When Nb3CoNi4Si4 (space group Pm) is calculated with PBE (remark: doubtful: it includes the strain energy of another functional's geometry), the formation energy from the elements is -0.6 eV per atom.

We ran PET-OMAD-S (machine-learned potential) on LuInN2 (space group P3m1) and found that its formation energy from the elements is -0.7 eV per atom.

When InGa3Al4N8 (space group Pm) is calculated with PET-MAD-S 1.6 (machine-learned potential), the formation energy from the elements is -1.1 eV per atom.

We ran PET-OMAD-S (machine-learned potential) on MgCdTe2 (space group P-4m2) and found that its formation energy from the elements is -0.6 eV per atom.

We ran PBEsol on Pt6Ge2Si (space group P-6) and found that its formation energy from the elements is -0.5 eV per atom.

We ran PET-OMat-S (machine-learned potential) on IrCoAl2 (space group P21) and found that its formation energy from the elements is -0.6 eV per atom.

When Ta3Nb4P7 (space group C2/m) is calculated with MS2 (remark: doubtful: it includes the strain energy of another functional's geometry), the formation energy from the elements is -0.6 eV per atom.

When In5PAs2Sb2 (space group Cm) is calculated with PBE, the formation energy from the elements is -0.2 eV per atom.

When Fe6PtAg (space group P4/mmm) is calculated with optB88-vdW (remark: doubtful: it includes the strain energy of another functional's geometry), the formation energy from the elements is 0.2 eV per atom.

When GaAlAsSb (space group R3m) is calculated with rev-vdW-DF2, the formation energy from the elements is -0.2 eV per atom.

When BeIn2P2S (space group P-6m2) is calculated with PBE, the formation energy from the elements is 0.0 eV per atom.

When SnSi7 (space group Cm) is calculated with PBEsol, the formation energy from the elements is 0.1 eV per atom.

When TiTaNb2Co8 (space group P3m1) is calculated with SevenNet-0 (machine-learned potential), the formation energy from the elements is -0.2 eV per atom.

We ran PBE on NaCrTe2 (space group R-3m) and found that its formation energy from the elements is -0.5 eV per atom.

We ran PBEsol on CuScGaC2 (space group P-4m2) and found that its formation energy from the elements is 0.6 eV per atom.

We ran MACE-MPA-0 (machine-learned potential) on I-gold(I) bromide (remark: doubtful: it includes the strain energy of another functional's geometry) and found that its formation energy from the elements is -0.2 eV per atom. In experiments on AuBr (phase not stated), the formation enthalpy is -14 kJ/mol (298 K).

We ran PBE on Pb4HgSnTe6 (space group P-3m1) and found that its formation energy from the elements is -0.3 eV per atom.

When SbNbO4 (space group Cmmm) is calculated with MACE-MPA-0 (machine-learned potential), the formation energy from the elements is -2.1 eV per atom.

We ran PBE on BaGeZr2O6 (space group Pmm2) and found that its formation energy from the elements is -2.8 eV per atom.

When TiNbGe2Si2 (space group F222) is calculated with r2SCAN+rVV10 (remark: doubtful: it includes the strain energy of another functional's geometry), the formation energy from the elements is -0.4 eV per atom.

We ran SevenNet-0 (machine-learned potential) on W3GeV5 (space group Fmm2) and found that its formation energy from the elements is -0.2 eV per atom.

We ran MACE-MPA-0 (machine-learned potential) on Mn3Pt3SbP2 (space group P-6) and found that its formation energy from the elements is -0.3 eV per atom.

When Sr2Zn5Cd5 (space group P-6m2) is calculated with PET-OMat-S (machine-learned potential), the formation energy from the elements is -0.2 eV per atom.

When NbW (space group I41/amd) is calculated with AM05 (remark: doubtful: it includes the strain energy of another functional's geometry), the formation energy from the elements is 0.0 eV per atom.

We ran AM05 on Ti3Mo3Si5 (space group Cm) and found that its formation energy from the elements is -0.4 eV per atom.

When NaLiBa2Pd2H6 (space group P-3m1) is calculated with r2SCAN, the formation energy from the elements is -0.5 eV per atom.

We ran r2SCAN on orthorhombic lithium indium diselenide and found that its formation energy from the elements is -1.1 eV per atom.

When L12 yttrium trialuminide (space group Pm-3m) is calculated with LDA, the formation energy from the elements is -0.5 eV per atom. Experimentally, YAl3 (P63/mmc) has a formation enthalpy of -185.6 kJ/mol (Calvet calorimetry).

When Sr2ZrTiO6 (space group P4mm) is calculated with PBE (remark: doubtful: it includes the strain energy of another functional's geometry), the formation energy from the elements is -3.2 eV per atom.

When Ir5Ni3Ge4 (space group Pmm2) is calculated with PBEsol, the formation energy from the elements is -0.1 eV per atom.

When LiCoAs (space group P4/nmm) is calculated with AM05 (remark: doubtful: it includes the strain energy of another functional's geometry), the formation energy from the elements is -0.5 eV per atom.

When HfZrTi2Se8 (space group Pmm2) is calculated with PBE (remark: doubtful: it includes the strain energy of another functional's geometry), the formation energy from the elements is -1.1 eV per atom.